DFT results

When karrooite (magnesium dititanate) is calculated with DFT (PBE), the lattice constant a is 3.750 Å, the lattice constant b is 9.813 Å and the lattice constant c is 10.122 Å. Measurements on it find a = 3.745, b = 9.728, c = 9.99 Å (diffraction, on the paper's own axes).

When Li$_2$EuGeS$_4$ [No. 121] is calculated with DFT (PBEsol), the lattice constant a is 6.491 Å and the lattice constant c is 7.467 Å. Experiment gives it a = 6.545, c = 7.696 Å.